Crystal & Space group & Case & Method & Result & observed \\
\hline
tetragonal MgPdTi & P4/nmm, No. 129 & tantalum-for-titanium substitution (Ta$_{Ti}$), 1 in 8 & v2-sregTM & density of electronic states g(E) within roughly 0.4 eV on either side of the Fermi level 0.566 states/eV per atom & - \\
V12SnGe3 & Pmmm & As substituting for Ge (site 2 of 2), 1 in 6 & OFR2 & density of electronic states g(E) within roughly 0.4 eV on either side of the Fermi level 1.176 states/eV per atom & - \\
trigonal C$_2$TaZr & P3m1, No. 156 & neutral zirconium vacancy (V$_{Zr}$) (site 2 of 3), 36-atom cell & HSEsol+SOC & density of electronic states g(E) within roughly 0.4 eV on either side of the Fermi level 0.223 states/eV per atom & - \\
CaPd6Bi & P4/mmm & - & LDA & density of electronic states g(E) within roughly 0.4 eV on either side of the Fermi level 0.565 states/eV per atom & - \\
L12 GeNi$_3$ & - & - & LDA & density of electronic states g(E) within roughly 0.4 eV on either side of the Fermi level 0.694 states/eV per atom & - \\
hexagonal trinickel aluminide & P6$_3$/mmc, No. 194 & - & TM & density of electronic states g(E) within roughly 0.4 eV on either side of the Fermi level 0.863 states/eV per atom; spin polarisation near the Fermi level -29.32 %; maximum spin magnetic moment on a single atom 0.224 μ_B & Ni3Al (cubic Cu3Au type (L1_2), Pm-3m): ordered moment 0.075 μB (for Ni, magnetisation) \\
Mo3ReSe8 & Imm2 & - & HSE06+D3(BJ) & density of electronic states g(E) within roughly 0.4 eV on either side of the Fermi level 0.182 states/eV per atom & - \\
cubic AlNY$_3$ & Pm$\bar{3}$m, No. 221 & germanium-for-aluminum substitution (Ge$_{Al}$), 1 in 7 & HSE06 & density of electronic states g(E) within roughly 0.4 eV on either side of the Fermi level 0.359 states/eV per atom & - \\